First-principles data

At the DFT-PBEsol level, corundum-type Ga₂O₃ (-1.2% (0001) biaxial strain) shows a lowest ω_opt(Γ) (< 0 if imaginary) of 155.3 cm-1, a direction-averaged optical dielectric constant of 4.368, a static refractive index n(0) averaged over directions of 2.090 and an optical anisotropy Δn (ne − no) of -0.015. Experiment gives Ga2O3 (R-3c) a refractive index of 2.01 (film, 269 nm, at 633 nm, spectroscopic ellipsometry). Experiment gives unstrained Ga2O3 (α, corundum, R-3c) an electronic permittivity of 3.69.
At the PBE+D3(BJ) level, SnSTe (P3m1, trigonal) shows a volume of 26.1 Å³ per atom.
According to DFT (r2SCAN), Na₅Cd₂As₃ (I4/mmm, tetragonal) has a heat of formation of -0.47 eV per atom.
At the DFT (LDA) level, AlB₂N₃ (C2/m, monoclinic) shows an average electron effective mass of 0.61 mₑ.
At the PET-OMat-S (machine-learned potential) level, LuTaO4 (P-4m2) (at 3 GPa) shows a volume of 11.1 Å³ per atom. When LuTaO4 (P2/c) at ambient pressure is measured, the volume is 11.92 Å³/atom (diffraction).
According to GFN1-xTB (tight binding), Ti8C5 (R-3m) (+0.5% biaxial strain in the (0001) plane) has a strain-induced change in total energy of 0.714 meV/atom and a mean biaxial stress (tension positive) of 1.727 GPa.
According to DFT-PBEsol, CdSTe₄ (Pmn2₁, orthorhombic) has a volume of 30.8 Å³ per atom.
According to DFT-PBE, Zn₃S₂Se (P3m1, trigonal) (+1.5% (0001) biaxial strain) has a calculated minimum direct energy gap of 1.296 eV.